{"formula": "YNiAl2", "sg": "Cmcm", "xc": "r2SCAN+rVV10", "ΔHf [eV atom⁻¹]": -0.68}
{"formula": "AgTa2F12", "sg": "P-1", "xc": "DFT-HSE06", "calculated minimum direct energy gap [eV]": 3.19}
{"formula": "Ge12Si5", "sg": "Fd-3m", "xc": "DFT-HSE06", "calculated electronic band gap [eV]": 1.52}
{"formula": "CsLi4AlAs2S", "sg": "Ibam", "xc": "r2SCAN+rVV10", "ρ [g/cm^3]": 3.32, "decomposition energy (negative if stable) [meV atom⁻¹]": 15, "cohesive energy [eV atom⁻¹]": 3.26}
{"formula": "3C-silicon carbide", "case": "(110)-oriented surface, atoms: as cut", "xc": "r2SCAN+rVV10", "ionisation energy I at the semilocal level [eV]": 6.10, "CBM depth below vacuum (semi-local functional) [eV]": 4.42, "observed": "SiC (3C, F-43m): electron affinity = 3.8 eV; SiC (cubic, F-43m): ionisation energy = 7 eV (photoemission threshold)"}
{"formula": "ScAuGe", "sg": "P63mc", "xc": "DFT-r2SCAN", "average volume per atom [Å³/atom]": 18.6, "observed": "volume = 18.34 Å³/atom (diffraction)"}
{"formula": "4H-ZnS", "sg": "P63mc", "xc": "DFT-r2SCAN", "ρ [g/cm^3]": 4.13, "decomposition energy (negative if stable) [meV atom⁻¹]": -598, "cohesive energy [eV atom⁻¹]": 3.19, "observed": "ZnS (phase not stated): density = 4.08 g/cm³ (CVD); ZnS (β, F-43m): cohesive energy = 3.17 eV per atom (298 K)"}
{"formula": "PbThO4", "sg": "C2/c", "case": "(12-1)-oriented surface", "xc": "r2SCAN+rVV10", "ionisation energy I at the semilocal level [eV]": 6.88, "CBM depth below vacuum (semi-local functional) [eV]": 4.81}